formula & symmetry & system & theory & remark & volume per atom [Å³/atom] & measured \\
\hline
Mg6ZnSn & Amm2 & - & DFT-PBEsol & doubtful: it relaxed to a cell whose proportions differ from the given one's by over 8% & 21.3 & - \\
PbCd2Hg2Se5 & I-4m2 & - & r²SCAN+SOC & - & 31.0 & - \\
Ge2BiSbTe5 & Cm & - & MACE-MPA-0 (machine-learned potential) & - & 33.0 & - \\
δ-yttrium(II) hydride & Fm-3m & - & HISS & - & 11.6 & volume 11.71 Å³/atom (diffraction) \\
TiIrPtAu & Pmmm & - & hybrid DFT (HSE06) & - & 15.1 & - \\
ZrSn2S2Se4 & P3m1 & -1.2% uniaxial strain parallel to [0001] & HSE06+D3(BJ) & - & 23.2 & - \\
CsCaP & P4/nmm & - & r²SCAN+D3(BJ)-ATM+SOC & - & 34.2 & - \\
ordered Sn0.125Ge0.625Si0.25 & Amm2 & - & GFN1-xTB (tight binding) & - & 24.6 & - \\
ordered ScP0.25Sb0.75 & Cmmm & - & DFT (r2SCAN) & - & 23.7 & - \\
elpasolite cesium lithium lanthanum chloride & - & - & DFT (r2SCAN) & - & 30.7 & - \\
HYSe2 & R3m & - & DFT-PBEsol & - & 23.5 & - \\
L12 TiPd3 & - & - & LAK & - & 15.7 & volume 13.94 Å³/atom (diffraction) \\
HfRuSn & F-43m & - & PET-OMat-S (machine-learned potential) & - & 21.3 & - \\
Mg2Zn3S2Se3 & R3m & - & DFT-PBEsol & - & 22.4 & - \\
Ti2W & Cmcm & - & r²SCAN+SOC & - & 16.5 & - \\
Mg2B2C & C2/m & - & HSEsol & - & 13.0 & - \\
γ-caesium lead iodide & - & +0.5% (001) biaxial strain & DFT-PBEsol & - & 44.0 & unstrained CsPbI3 (Pnma): volume 47.46 Å³/atom (295 K, diffraction) \\
TbRu2B2 & I4/mmm & - & SevenNet-l3i5 (machine-learned potential) & - & 14.2 & - \\
PdSn2 & Fm-3m & -1.5% uniaxial strain parallel to [001] & PET-OMAD-S (machine-learned potential) & - & 22.2 & unstrained PdSn2 (I41/acd): volume 21.37 Å³/atom (diffraction) \\
Co2NiAl & P4/mmm & - & MEAM (force field) & - & 11.7 & - \\
CsRbLa2O4 & P-6m2 & +1.5% (0001) biaxial strain & r²SCAN+D3(BJ) & - & 20.6 & - \\
Rb2NaInBr4 & P2/m & - & DFT (LDA) & - & 32.8 & - \\
BaMgAl3 & I-4m2 & +1% uniaxial strain parallel to [100] & SevenNet-l3i5 (machine-learned potential) & - & 25.3 & - \\
Sr2CuO2I & R-3m & - & DFT (LDA) & - & 22.3 & - \\
MgPb3S3Se & R3m & - & DFT (r2SCAN) & - & 25.0 & - \\
Ag2Pd3Zn & P4/mmm & - & PET-OMat-S (machine-learned potential) & - & 15.9 & - \\
half-Heusler ZrIrAs & - & - & DFT (LDA) & - & 18.5 & - \\
Ca2SF2 & P-3m1 & - & DFT-PBEsol & - & 16.9 & - \\
wurtzite boron monoarsenide & - & -1.5% uniaxial strain parallel to [0001] & DFT-PBEsol & - & 13.5 & unstrained BAs (F-43m): volume 13.63 Å³/atom (diffraction) \\
CaSn2 & Cmcm & - & HISS & - & 27.5 & - \\
Hf8In & I4/mmm & - & DFT (r2SCAN) & - & 22.2 & - \\
ordered SrSe0.75Te0.25 & I4/mmm & - & PBEsol+D3 & - & 30.8 & - \\